[PBEsol] CoGe2 [P42/mnm], +1% biaxial strain in the (001) plane: volume = 16 Å³/atom
[HSE12s] Hf2W3Ni [No. 5], at 8 GPa: volume = 16 Å³/atom
[PBEsol] Co3Ni3Pd2 [No. 47]: volume = 12 Å³/atom
[r2SCAN+D3(BJ)] C18H10Cl2O2Se2 [No. 2], at 1 GPa: volume = 11 Å³/atom
[r²SCAN] platinum(II) sulfide (PtS) [No. 225]: volume = 16 Å³/atom [expt.: PtS (P42/mmc): volume 18.36 Å³/atom (diffraction)]
[HSE06+D3] Sn2O3H2 [No. 148]: volume = 15 Å³/atom
[PET-OMAD-S (machine-learned potential)] ordered W0.0625Mo0.9375 [No. 221]: volume = 15 Å³/atom
[SevenNet-l3i5 (machine-learned potential)] Ba3Zn2Sn4 [No. 12], biaxially strained by +1% in the (001) plane: volume = 34 Å³/atom
[PBEsol] ZrNbMn2Ge2 [No. 99]: volume = 15 Å³/atom
[PBEsol] InAlSbAs [No. 25]: volume = 28 Å³/atom
[rev-vdW-DF2] GeS [Imma]: volume = 27 Å³/atom [expt.: GeS (Pnma): volume 20.54 Å³/atom (diffraction)]
[r²SCAN] Sr2AuCd3 [No. 44]: volume = 29 Å³/atom